Compound  Space group  Case  measured  Functional  Mean atomic volume [Å3/atom]
rhombohedral InAsF$_{6}$  R-3, no. 148  -  -  r²SCAN  15.1
W15Ru48Al  Fmm2  -  -  r²SCAN  14.0
Sc2BC2  I4/mmm  -  -  optB86b-vdW  11.7
CdHf6N4  Cmcm  -  -  r²SCAN  14.2
hexagonal LuRu$_{3}$B$_{2}$  P6/mmm, no. 191  -  volume = 12.88 Å³/atom (diffraction)  r²SCAN  12.8
cubic Ti$_{3}$GaC  Pm-3m, no. 221  -  -  PBEsol  14.0
orthorhombic HfW$_{15}$C$_{16}$  Fmm2, no. 42  -  -  r²SCAN  10.6
orthorhombic InAsTe  Pnma, no. 62  -  -  r²SCAN+rVV10  30.2
Na2PdS2  Cmc21  -  -  r²SCAN+rVV10  19.5
B2 ScSb  -  -  ScSb (Fm-3m): volume = 25.14 Å³/atom (diffraction)  r²SCAN  23.7
TlBiS2  P-1  no spin  TlBiS2 (R-3m): volume = 26.59 Å³/atom (295 K, diffraction)  r²SCAN  28.6
monoclinic Mg$_{31}$RuC$_{48}$  Cm, no. 8  -  -  r²SCAN  10.8
monoclinic Zn$_{2}$Si$_{2}$AsP$_{3}$  C2, no. 5  -  -  HSE06  19.7
ScInN2  Pna21  -  -  HSE06  14.8
Rb2Sn3O7  P-1  -  -  r²SCAN  17.1
orthorhombic La$_{3}$HgO  Imma, no. 74  -  -  r²SCAN+rVV10  25.5